Simulation summary

crystal  symmetry  system  method  remark  result  experiment
TaNbAsP  Imm2, No. 44  -  r²SCAN+rVV10  -  density of states N(E) averaged over approximately EF ± 0.2 eV 0.131 states/eV per atom  -
Ta6In5  P63/mmc  neutral In vacancy (next to 9 Ta), 44-atom cell  r²SCAN  -  density of states N(E) averaged over approximately EF ± 0.4 eV 0.555 states/eV per atom  -
A15 Nb3Ir  -  neutral Nb-on-Ir antisite (NbIr), 32-atom cell  r²SCAN  -  density of states N(E) averaged over approximately EF ± 0.4 eV 0.705 states/eV per atom  -
Sb2SeTe2  R3m, No. 160  -  vdW-DF-C09  -  formation enthalpy -0.18 eV atom⁻¹  -
ScNbP2Br2  Pm, No. 6  two-dimensional structure, 3 layers  HSE03  doubtful  EA 4.71 eV  -
GeBiSbTe4  R3m, No. 160  two-dimensional structure, 1 layer  HSE06@PBE  doubtful  valence band maximum below the vacuum level 5.21 eV  -
GaAl2N3  Cm  -  GGA-PBEsol  -  computed widest gap in the density of states around EF 3.118 eV; computed E_gap (HOMO-LUMO) 3.118 eV  GaAl2N3 (alloy, P63mc): band gap = 4.87 eV (film, optical transmittance and reflectance)
(0 0 1)-oriented orthorhombic barium dichloride surface  -  9.4 Å film  rev-vdW-DF2  -  EA 2.04 eV  -
HfSn2SiO8  P-1, No. 2  -  GGA-PBEsol  doubtful: it includes the strain energy of another functional's geometry  formation enthalpy -2.28 eV atom⁻¹  -
ordered ZnS0.5Se0.5  P3m1, No. 156  neutral Cu interstitial (Cu_i), under +1% of biaxial strain in the (0001) plane, 36-atom cell  GGA-PBE  doubtful  computed widest gap in the density of states around EF 1.135 eV  -
gold  -  (111)-oriented film, about 12 Å thick, with Fe for the outermost Au  GGA-PBEsol  -  density of states N(E) averaged over approximately EF ± 0.2 eV 1.016 states/eV per atom; spin polarization ratio near the Fermi energy -69.00 %; largest local spin magnetic moment μ_spin 3.045 μB  -
(1 0 0)-oriented zirconium oxide surface  P42/nmc, No. 137  7.2 Å film  GGA-PBEsol  doubtful: it includes the strain energy of another functional's geometry  γ_surf 1.06 J/m^2  ZrO2 (tetragonal, P42/nmc): mean surface energy = 0.9 J/m² (powder, nanostructure, surface enthalpy, nanocrystalline, area from XRD crystallite size, oxide melt solution calorimetry)
(0 1 0)-oriented hafnium dioxide surface  P21212, No. 18  5.1 Å film  HSE06@PBE  -  EA 1.60 eV  HfO2 (phase not stated): electron affinity = 2.7 eV
LaNi2Ge2  I4/mmm, No. 139  -  GGA-PBEsol  -  lattice constant a 4.157 Å; c lattice constant 9.769 Å; mass per unit volume 7.900 g/cm3; mean distance to the closest neighbouring atom 2.533 Å; shortest interatomic distance 2.365 Å  a = 4.186, c = 9.904 Å (ThCr2Si2-type body-centred tetragonal, 300 K, powder XRD)
(1 0 0)-oriented Pd2Co3NiO6 surface  C2/m, No. 12  7.1 Å film  PET-OMat-S (machine-learned potential)  -  γ_surf 0.88 J/m^2  -
(1 1 0)-oriented L10-ordered MnGa surface  -  15.1 Å film  LDA  -  E_vac − EF 4.75 eV  -
Sn5Si3  P-43m  -  SevenNet-l3i5 (machine-learned potential)  -  bulk modulus B0 47 GPa  -
calcite-type gallium orthoborate  -  -  GGA-PBE  -  lattice constant a 4.626 Å; c lattice constant 14.43 Å  a = 4.571, c = 14.192 Å (single crystal, 293 K, single-crystal X-ray diffraction)
KBi2  I41/amd, No. 141  under +3.6% of biaxial strain in the (001) plane  GGA-PBE  doubtful  density of states N(E) averaged over approximately EF ± 0.4 eV 0.513 states/eV per atom  -
Ga2Al3P2As3  R3m, No. 160  -  GGA-PBEsol  -  lattice constant a 3.951 Å; c lattice constant 48.36 Å; mass per unit volume 3.863 g/cm3; mean distance to the closest neighbouring atom 2.404 Å; shortest interatomic distance 2.368 Å  -
(10-10)-oriented wurtzite gallium(III) antimonide surface  -  11.2 Å film  PET-MAD-S 1.6 (machine-learned potential)  -  γ_surf 0.49 J/m^2  -
W2MoS6  Cm, No. 8  two-dimensional structure, 1 layer  HSE06@PBE  -  computed minimum direct energy gap 2.434 eV  -
LuTaO4  P2/c  (001) surface, 7.9 Å film  GGA-PBE  -  γ_surf 1.35 J/m^2  -
(1 0 0)-oriented C54 titanium digermanide surface  -  11.2 Å film  SevenNet-0 (machine-learned potential)  -  γ_surf 0.95 J/m^2  -
Ti2NbCo8Al  Pmm2  -  GGA-PBEsol  -  density of states N(E) averaged over approximately EF ± 0.4 eV 1.368 states/eV per atom; spin polarization ratio near the Fermi energy -0.70 %; largest local spin magnetic moment μ_spin 0.019 μB  -
ordered W0.5Mo0.5O3  Pm, No. 6  two-dimensional structure, 1 layer  GLLB-SC  -  computed E_gap 2.56 eV  -
CsNiCl3  P63/mmc  Cu substituting for Ni, 25% Cu  GGA-PBEsol  -  total magnetic moment per cell 7 μB; largest local spin magnetic moment μ_spin 1.426 μB  -
AuCuSn8  C222, No. 21  -  GGA-PBEsol  -  lattice constant a 6.437 Å; b-axis lattice constant 11.61 Å; c lattice constant 6.452 Å; mass per unit volume 8.337 g/cm3; mean distance to the closest neighbouring atom 2.772 Å; shortest interatomic distance 2.757 Å  -
(1 0 0)-oriented CoNiB2 surface  Pmn21, No. 31  5.9 Å film  LDA  doubtful: it includes the strain energy of another functional's geometry  γ_surf 3.43 J/m^2  -
zinc-blende gallium(III) phosphide  F-43m, No. 216  -  GGA-PBE  -  volume per atom 20.8 Å³ per atom  volume = 20.24 Å³/atom (diffraction)
chalcopyrite BeSnAs2  I-42d  (110) surface, 7.9 Å film  r²SCAN  -  valence band maximum below the vacuum level 5.20 eV  -
aluminium selenide  Cc, No. 9  neutral Se vacancy (VSe) (site 2 of 3), 30-atom cell, Al-rich  GGA-PBEsol  -  E_f 1.90 eV  -